crystal, space group, system, theory, remark, result, experiment
trigonal scandium lutetium oxide (ScLuO3), P3m1, -, SevenNet-l3i5+D3(BJ) (machine-learned potential), -, lowest zone-center optical phonon frequency (negative if imaginary) 144.0 cm^-1, -
cubic vanadium osmium germanide (V6OsGe), Pm-3, -, AM05, -, D(E) averaged from about 0.2 eV below to about 0.2 eV above E_F 0.822 states/eV per atom, -
trigonal Mg8S7Se, P3m1, -, MACE-MPA-0 (machine-learned potential), -, V/N 24 Å³/atom, -
hexagonal silicon(IV) oxide (SiO2), P6_422, "[1-100] axis strained by +1.5%, remaining dimensions unchanged", HSE06@PBE, -, calculated band-gap energy 7.4 eV, unstrained SiO2 (phase not stated): band gap = 9.0 eV (indirect)
GaAl3P3As, Cm, +2% biaxial strain in the (001) plane, PBEsol+D3(BJ), -, electron band mass 0.39 m_e, -
rhombohedral strontium zirconium oxide (Sr4ZrO6), R-3c, -, PBEsol, -, V/N 15 Å³/atom, -
trigonal titanium molybdenum nitride (TiMoN2), P3m1, (0001) in-plane biaxial strain of +1.2%, PBE, -, D(E) averaged from about 0.4 eV below to about 0.4 eV above E_F 0.465 states/eV per atom; E(ε) − E(0) 4.492 meV per atom; ⟨σ_∥⟩ (tension positive) 6.114 GPa, -
cubic TiCo intermetallic, Pm-3m, -, PBEsol, -, total magnetic moment per atom 0.4 μ_B/atom, -
monoclinic copper germanium selenide (Cu2GeSe3), Cc, -, PW91, doubtful: it includes the strain energy of another functional's geometry, heat of formation -0.2 eV atom⁻¹, "formation enthalpy = -170 kJ/mol (at 298 K, by electromotive force measurements)"
tetragonal lead strontium tantalum oxide (PbSrTa2O6), P4/mmm, (110) in-plane biaxial strain of +1.5%, PBE, -, D(E) averaged from about 0.2 eV below to about 0.2 eV above E_F 0.364 states/eV per atom, -
hexagonal NiCu9 intermetallic, P-6m2, "[11-20] axis strained by +2%, remaining dimensions unchanged", PBEsol, doubtful, E(ε) − E(0) 3.501 meV per atom, -
monoclinic sodium sulfhydrate (NaHS), P2_1/m, applied [001]–[010] shear of +1.8%, PBEsol, -, average nearest-neighbor distance ⟨d_NN⟩ 1.769 Å; minimum distance from S to its nearest neighbors 1.366 Å; largest S–ligand distance in the first coordination shell 1.366 Å, -